First-principles data

WC run on NbTa3 [Cmmm], in the unit cell of NbW3 finished: density of states within about 0.2 eV of the Fermi energy = 1.262 states/eV per atom, average Fermi velocity = 5.010 10⁵ m/s
LAK run on NbAs [I4_1md] finished: c44 = 66.10 GPa, ν_H = 0.281, longitudinal sound velocity v_l (polycrystalline) = 5.874 km s⁻¹, transverse sound velocity v_t of the polycrystalline aggregate = 3.240 km s⁻¹, Debye temperature from elastic constants = 407.9 K; vs experiment: Debye temperature 450 K (Weyl semimetal phase, single crystal, calorimetric, thermal relaxation calorimetry)
DFT-PBE run on CdGa2O4 spinel, -1% uniaxial deformation along [110] finished: calculated band gap = 1.58 eV; vs experiment: unstrained CdGa2O4 (Fd-3m): band gap 3.5 eV (powder, diffuse reflectance)
DFT-PBE run on NbTaAl6 [C2/m], -2% biaxial strain in the (001) plane finished: density of states within about 0.2 eV of the Fermi energy = 0.138 states/eV per atom, strain energy = 11.78 meV per atom, mean in-plane stress (negative in compression) = -5.995 GPa
DFT (LDA) run on WC-type VC, ε_biax = +1% in the (0001) plane finished: net magnetic moment μ = 0.00 Bohr magnetons per atom
PBEsol+D3 run on Ca2ZnO2Cl2 [I4/mmm], under 10 GPa pressure (remark: without LO-TO splitting) finished: ω_max(Γ) = 726 cm^-1
RPBE run on MnFePtAl [F-43m] finished: density of states within about 0.2 eV of the Fermi energy = 0.589 states/eV per atom, average Fermi velocity = 1.557 10⁵ m/s, spin polarization near E_F = 77.25 %, largest on-site spin moment = 3.075 μ_B
DFT-PBE run on ZrCoAs [F-43m] finished: enthalpy of formation = -0.88 eV/atom
DFT-PBEsol run on WSSe, two-dimensional structure, biaxial strain ε_∥ = +1.6% finished: strain energy = 7.503 meV per atom, avg. in-plane σ_2D (tension > 0) = 2.530 N/m
DFT (LDA) run on K2TaSbO6 [P4/mmm] finished: atomic volume = 12.3 Å³ per atom
DFT-PBEsol run on CdGa2S2Se2 [C2], on the lattice of ZnGa2S2Se2 finished: average nearest-neighbor distance = 2.336 Å, avg. NN distance at the Cd site (4 neighbors) = 2.534 Å
DFT-PBEsol run on ScB3N4 [Cm] finished: atomic volume = 8.5 Å³ per atom